Calculated properties

SnP2S6 [R3]; PBE+D3; formation energy: -0.31 eV per atom
pyrochlore Y2Ti2O7 [Fd-3m]; r²SCAN (remark: without LO-TO splitting); highest zone-center phonon: 785 cm⁻¹
hcp yttrium [P6_3/mmc, No. 194]; HSE06+D3; Debye temperature: 273 K; vs measured: Debye temperature 248 K (calorimetric, low-temperature limit)
beta-GeS2 [P21/c]; vdW-DF3-opt2; volume: 25.4 Å³ per atom; vs measured: volume 25.78 Å³/atom (diffraction)
orthorhombic tungsten ditelluride; HSE06+D3; magnetic moment: 0.00 μB per atom
Li(H2SeO3)(HSeO3) (lithium trihydrogen selenite) [Pc, No. 7]; optB88-vdW; lattice constant a: 5.460 Å; lattice constant b: 7.891 Å; lattice constant c: 7.123 Å; cell angle β: 122.25 degrees
farringtonite magnesium phosphate; HSE06+D3; volume: 11.9 Å³ per atom; vs measured: volume 10.99 Å³/atom (diffraction)
YB6 [Pm-3m]; LDA; longitudinal speed of sound: 8.77 km/s; transverse speed of sound: 4.64 km/s; Debye temperature: 656 K; vs measured: Debye temperature 922 K
GdRh [Pm-3m, No. 221]; revPBE+D3; volume: 19.6 Å³ per atom; vs measured: volume 20.27 Å³/atom (diffraction)
orthorhombic platinum silicide [Pnma, No. 62]; PET-MAD (a learned potential that was trained on r2SCAN), at its own relaxed structure and not DFT's; formation energy: -0.69 eV per atom; vs measured: formation enthalpy -120 kJ/mol, or -0.62 eV/atom (298.15 K)
ZnCr2O4 (zinc chromite) [Fd-3m, No. 227]; optB88-vdW; elastic constant C33: 256 GPa; elastic constant C44: 74.3 GPa; elastic constant C66: 74.3 GPa
hexagonal lanthanum oxysulfide [P-3m1, No. 164], geometry: r2SCAN; mBJ; computed band gap: 3.79 eV